Computed values

the study of a defect (r2SCAN, against HSE06's band edges) predicts that the hydrogen interstitial in KCu3S2 (space group No. 164) has a defect formation energy E_f (E_F at midgap, most favorable chemical potentials) of 1.65 eV. VASP (PBE+U) gives Sr-doped GaN a trap level above the valence band edge of 0.9905 eV, a capture barrier for holes of 0.154 eV, a decimal logarithm of the coefficient of hole capture of -7.11 cm³/s and a DLTS signal peak temperature T_p of 452 K. In experiments on SrGa2B2O7 (Cmcm), the volume is 11.67 Å³/atom (diffraction). r²SCAN gives SrGa2B2O7 (space group No. 63) a mean atomic volume of 11.7 Å³/atom. RPBE predicts that the (101) facet of YPt2Si (space group No. 62) has a C adsorption energy (RPBE) of 2.76 eV, a DFT-RPBE CH3 adsorption energy of 0.16 eV and a RPBE adsorption energy of C relative to that of CH3 of 2.59 eV. HSE06 gives NiHfF8 (space group No. 12) a calculated direct band gap of 2.46 eV. As measured, LiGaS2 (Pna21) has a volume of 19.90 Å³/atom (diffraction). r2SCAN+rVV10 gives orthorhombic lithium gallium sulfide a mean atomic volume of 19.8 Å³/atom. Our DFT code (PBEsol) gives InP: the InP(110) surface with 1 Cl, 1 S and 2 H added, structure 915f05 an energy referenced to the starting point of -0.61 eV. PBE barriers and bonds in kinetic Monte Carlo predicts that Rh on Rh(100), at 530 K and 0.05 ML/s has a log₁₀(N_isl/cm⁻²) of 12.68 and a relative exposed seed area (1 ML deposited) of 12.0 %. HSE (25% exact exchange, 33% in cubic BN) with charged-cell correction gives diamond (C) synthesized at 1700 °C with boron doping at a level of 10^19.3 cm⁻³ a thermal ionisation energy of the acceptor of 0.318 eV. HSE (33% exact exchange) defect energies in mass action gives 10^19.55 cm⁻³ Zn-doped GaAs from growth at 875 °C and anion share 0.45 (remark: in holes, at the solubility limit) a log10 of the doping limit per cubic centimeter of 20.01. r²SCAN gives antiperovskite La3InO (space group Pm-3m) a formation energy of -1.60 eV atom⁻¹. VASP (PBE) predicts that 4H-B4AsP3 (thickness 20 µm, doping 7e15 cm⁻³) (remark: an upper limit) has a decimal logarithm of the current density due to tunnelling at breakdown of -20 A/cm².